DFT results

Formula & Symmetry & System & measured & Theory & Result \\
\hline
LiRaF$_{3}$ & P6$_{3}$/mmc, no. 194 & - & - & r²SCAN+rVV10 & highest vibration at Γ, without the longitudinal shift 514 cm⁻¹; frequency of the strongest infrared line 393 cm⁻¹; share of the strongest infrared line in the strength of all 36 %; strength of the strongest infrared line 495 km/mol per formula unit; strength per volume of all the infrared lines 20.64 km/mol per Å³ \\
cubic lithium zinc antimonide & - & - & - & HSE06 & computed least direct gap 1.69 eV; computed band gap with spin-orbit coupling 0.94 eV \\
Sr$_{2}$Cu$_{3}$O$_{5}$ & Immm, no. 71 & - & - & rev-vdW-DF2 & net magnetic moment 0.00 μB/atom \\
YGa & Cmcm, no. 63 & - & - & PBEsol & phonon-limited resistivity at 300 K along the best direction 36.65 μΩ cm; ratio of the highest to the lowest resistivity by direction 1.82; resistivity at 300 K of a square wire 8 nm wide 46.8 μΩ cm \\
PbI2 & Pmmn & - & PbI2 (P-3m1): refractive index 2.7 & r²SCAN, of the electrons alone & birefringence 0.374; refractive index 2.430 \\
YPd$_{2}$Ga$_{3}$ & P6/mmm, no. 191 & - & - & r²SCAN & net magnetic moment 0.00 μB/atom \\
K$_{2}$AgNbO$_{4}$ & Amm2, no. 38 & - & - & r²SCAN & volume 16.1 Å³/atom \\
NaZnP & P2$_{1}$3, no. 198 & - & - & r²SCAN & electronic permittivity 7.87 \\
Sr$_{2}$UN$_{3}$Cl & P6$_{3}$/mmc, no. 194 & temperature: 300 & - & r²SCAN & lattice thermal conductivity in its best direction at 300 K by the Boltzmann equation in r2SCAN 6.47 W/(m K); mean lattice thermal conductivity with one isotope of each element at 300 K by the Boltzmann equation in r2SCAN 5.02 W/(m K); share of the heat-carrying phonons' scattering that is by four-phonon collisions at 300 K by the Boltzmann equation in r2SCAN 9 %; free path beyond which half of the heat is carried at 300 K by the Boltzmann equation in r2SCAN 28.3 nm \\
TiWB2 & Amm2 & - & - & phonons alone in PBEsol, at 300 K & mean free path of electrons at 300 K 18.4 nm \\
ScCoP & Pnma & - & - & PBEsol & volume 13.2 Å³/atom \\
CsRh$_{2}$Sb$_{2}$ & I4/mmm, no. 139 & - & - & r²SCAN & plasma energy in r2SCAN 3.10 eV; resistivity at 300 K of a square wire 8 nm wide in r2SCAN 39.9 μΩ cm; phonon-limited resistivity at 77 K by Ziman's formula in r2SCAN 5.53 μΩ cm; rise of the phonon-limited resistivity with temperature at 300 K in r2SCAN 0.35 % per K; Drude lifetime of the electrons at 300 K in r2SCAN 18.2 fs; ratio of the highest to the lowest resistivity by direction 6.00 \\
ErCuSi & P6$_{3}$/mmc, no. 194 & - & volume 17.96 Å³/atom (diffraction) & PBEsol, at 300 K with vibrations & volume at 300 K with vibrations by PBEsol 17.61 Å³ per atom \\
Zn$_{2}$PoO$_{3}$Br$_{2}$ & Pccn, no. 56 & - & - & HSE06 & computed band gap 4.30 eV \\
Cd$_{3}$Se$_{2}$Br$_{2}$ & P$\bar{4}$m2, no. 115 & - & - & r²SCAN+rVV10 & volume 30.3 Å³/atom \\
Na$_{3}$O(NO$_{2}$) & Amm2, no. 38 & start: HSE06 & - & GW (G0W0@HSE06) & computed band gap 4.34 eV \\